First-principles data

At the rVV10 level, F₅GaIn₂ (I4mm) (uniaxially strained by +2% along [110], zero transverse strain) shows an elastic strain energy of 0.453 meV atom⁻¹ and a uniaxial stress (tension positive) of 0.356 GPa.

At the PBEsol level, Au₅Nb (Cmmm) (-2.4% strain applied along the [001] axis) shows a density of electronic states g(E) within roughly 0.2 eV on either side of the Fermi level of 0.840 states/eV per atom, an elastic strain energy of 1.530 meV atom⁻¹ and a uniaxial stress (tension positive) of -1.295 GPa.

According to r²SCAN, Cd2SSe (I41/amd) (-1.5% biaxial strain in the (001) plane) has a unit-cell edge length a of 5.492 angstrom, a c of 11.27 angstrom, a mass per unit volume of 6.563 g/cm³, an average nearest-neighbor distance of 2.734 angstrom, a minimum first-shell coordination distance d_min of Cd of 2.730 angstrom and a longest Cd–neighbour distance in the first coordination sphere of 2.905 angstrom.

Measurements on Ca2Ta2O7 (Fd-3m) at ambient pressure find a volume of 12.67 Å³/atom (diffraction). According to r²SCAN, calcium pyrotantalate (Ca₂Ta₂O₇) (Cmcm) (under 20 GPa pressure) has an average volume per atom of 11.9 Å3/atom.

At the LAK level, SiV (P2₁3) shows a density of electronic states g(E) within roughly 0.2 eV on either side of the Fermi level of 0.429 states/eV per atom.

According to SevenNet-l3i5 (machine-learned potential), AgAs₂Sc₃Se₂ (P4̄m2) (remark: without LO-TO splitting) has a highest-frequency Γ mode without LO–TO splitting of 235 cm⁻¹.

At the r²SCAN+rVV10+SOC level, AlCuHf (P6̄m2) shows an average volume per atom of 16.1 Å3/atom.

According to TPSS, LaScGa2 (Fm-3m) has a density of electronic states g(E) within roughly 0.2 eV on either side of the Fermi level of 0.523 states/eV per atom and a Fermi-surface average of vF of 4.411 10⁵ m/s.